Calculated properties

Crystal	Symmetry	System	Functional	Remark	Result	measured
KNa$_2$YCl$_6$	R3	-	r2SCAN	without LO-TO splitting	top zone-centre optical mode 264 1/cm	-
La3Tl3Se2STe3	Cm	-	LDA	-	cell volume per atom 31.8 Å^3/atom	-
Y4GaAs5	Imm2	-	r2SCAN	-	density 4.237 g cm⁻³; mean NN distance 2.670 Å; a 4.370 Å; lattice parameter b 22.66 Å; cell parameter along the c axis 6.332 Å; mean Y-site bond distance (CN = 4) 2.788 Å	-
Nb	Fddd	3 GPa	r2SCAN	-	average DOS within approximately ±0.2 eV of the Fermi level 1.053 states/eV per atom; average v$_F$ 5.840 10⁵ m/s	-
Pb$_2$IrRhN$_2$	Pmmm	-	PBEsol	-	average DOS within approximately ±0.2 eV of the Fermi level 0.356 states/eV per atom	-
Pb$_2$PtSeS$_2$	C2/c	-	PBEsol	-	mean Pt-site bond distance (CN = 6) 2.557 Å	-
antiperovskite Sr$_3$SnO	-	uniaxial strain ∥ [001]: -1.6%	optPBE-vdW	-	cell volume per atom 27.4 Å^3/atom	-
CdZn3SeTe3	Amm2	-	r2SCAN	without LO-TO splitting	top zone-centre optical mode 192 1/cm	-
Ba$_3$Mg$_3$SbAs$_2$H$_3$	R3	-	N12	doubtful: it includes the strain energy of another functional's geometry	E$_{form}$ -0.61 eV per atom	-
GaAl$_2$As$_2$P	I-4m2	-	PBEsol	-	cell volume per atom 21.9 Å^3/atom	-
SiC	P-6m2	3 GPa	GFN1-xTB (tight binding)	-	cell volume per atom 14.3 Å^3/atom	SiC (R3m) at ambient pressure: volume = 10.36 Å³/atom (diffraction)
MgTe	F-43m	-1% biaxial strain in the (111) plane	LMBJ	-	computed band-gap energy 3.45 eV	unstrained MgTe (F-43m): band gap = 3.5 eV (quoted in the Experimental column of Table 1)
Be$_2$Zn$_3$S$_4$Se	I-4m2	+3.6% shear deformation between [100] and [001]	r2SCAN	without LO-TO splitting	top zone-centre optical mode 595 1/cm	-
CuC$_4$N$_2$H$_4$Cl$_2$	C2/m	1.5 GPa	r2SCAN+D3(BJ)	-	lowest ω$_{opt}$(Γ) (< 0 if imaginary) 101.4 1/cm	-
Al$_7$P$_2$As$_4$Sb	R3m	-	PBEsol	-	E$_{form}$ -0.40 eV per atom	-
ordered Ga$_{0.2}$Al$_{0.8}$As	Cm	-	AM05	doubtful: it includes the strain energy of another functional's geometry	E$_{form}$ -0.38 eV per atom	-
BaZn$_2$O$_3$	Immm	-	rigid-ion Morse (force field)	doubtful: it relaxed to a cell whose proportions differ from the given one's by over 8%	lowest ω$_{opt}$(Γ) (< 0 if imaginary) 101.3 1/cm	-
ordered Ga$_{0.5}$In$_{0.5}$S	R3m	-	LMBJ	doubtful: the gap is so narrow that the bands may be inverted	hole effective mass (harmonic mean over directions) 0.304 m0	-
In$_2$Se	P-3m1	-1% biaxial strain parallel to (11-20)	HSEsol	without LO-TO splitting	top zone-centre optical mode 134 1/cm	-
CoIrAg	I4mm	-	WC	-	average DOS within approximately ±0.2 eV of the Fermi level 1.205 states/eV per atom; average v$_F$ 2.663 10⁵ m/s; DOS spin polarization near E$_F$ -8.24 %; maximum site-projected spin moment 1.541 Bohr magnetons	-
MgBi$_2$HfO$_6$	R3	-	SCAN	doubtful	hole effective mass (harmonic mean over directions) 1.985 m0	-
PdB	P-3m1	-	MS0	-	computed band-gap energy 0.00 eV	-
Ca2MgTe3	Cc	-	vdW-DF-cx	doubtful	hole effective mass (harmonic mean over directions) 4.828 m0	-
ZrTa$_2$CN$_2$	I4mm	-	PBEsol	-	E$_{form}$ -1.21 eV per atom	-